Simulation summary

When LaZr2Si2 [Cmmm] is calculated with r²SCAN, the ω_max(Γ) without LO-TO splitting is 373 1/cm, the lowest optical phonon frequency is 87 1/cm and the La vibrational wavenumber (in phase with its own images) is 90 1/cm.
We ran r2SCAN+rVV10 on orthorhombic silicon(IV) selenide and found that its ω_max(Γ) without LO-TO splitting is 505 1/cm, its position of the strongest Raman peak is 244 1/cm, its differential Raman cross-section per unit volume of the most intense peak above 50 cm⁻¹ is 1784.7 10⁻⁹ per cm and steradian, its combined scattering efficiency of all Raman peaks above 50 cm⁻¹ (longitudinal optical phonons omitted) is 3441.1 10⁻⁹ per cm and steradian and its area of the strongest Raman peak normalized to the total area above 50 cm⁻¹ (LO phonons omitted) is 52 %. As measured, it has a highest zone-centre phonon of 515 cm⁻¹ (bulk chain structure of edge-sharing tetrahedra, Raman).
We ran r²SCAN on KBaAlF6 [P3m1] and found that its ω_max(Γ) without LO-TO splitting is 582 1/cm, its frequency of the most intense IR-active mode is 582 1/cm, its relative contribution of the strongest band to the total infrared intensity is 40 %, its integrated intensity of the strongest infrared band is 936 km/mol per formula unit and its total IR intensity per unit volume is 19.17 km/mol per Å³.
We ran r²SCAN on inverse perovskite LiSrH3 [Pm-3m] and found that its ω_max(Γ) without LO-TO splitting is 1097 1/cm, its frequency of the most intense IR-active mode is 626 1/cm, its relative contribution of the strongest band to the total infrared intensity is 84 %, its integrated intensity of the strongest infrared band is 8058 km/mol per formula unit and its total IR intensity per unit volume is 175.22 km/mol per Å³.
When NaYCu2As2 [P-3m1] is calculated with r²SCAN, the ω_max(Γ) without LO-TO splitting is 237 1/cm, the lowest optical phonon frequency is 87 1/cm and the Na vibrational wavenumber (in phase with its own images) is 139 1/cm.
When elpasolite cesium lithium yttrium bromide is calculated with r2SCAN+rVV10, the ω_max(Γ) without LO-TO splitting is 228 1/cm, the position of the strongest Raman peak between 120 and 400 cm⁻¹ is 183 1/cm, the Raman scattering efficiency of the strongest peak in the 120–400 cm⁻¹ range is 66.3 10⁻⁹ per cm and steradian, the combined scattering efficiency of all Raman peaks from 120 to 400 cm⁻¹ (longitudinal optical phonons omitted) is 73.0 10⁻⁹ per cm and steradian and the peak area of the strongest Raman mode in the 120–400 cm⁻¹ region normalized to the area of the entire spectrum is 26 %.
When Sc3Ni3Ga3H2 [P-62m] is calculated with r²SCAN, the ω_max(Γ) without LO-TO splitting is 1288 1/cm, the lowest optical phonon frequency is 133 1/cm and the H vibrational wavenumber (in phase with its own images) is 1136 1/cm.
We ran r²SCAN on Hf6Be15B8 [Fm-3m] and found that its ω_max(Γ) without LO-TO splitting is 719 1/cm, its lowest optical phonon frequency is 42 1/cm and its root mean square phonon frequency ω_rms is 482 1/cm.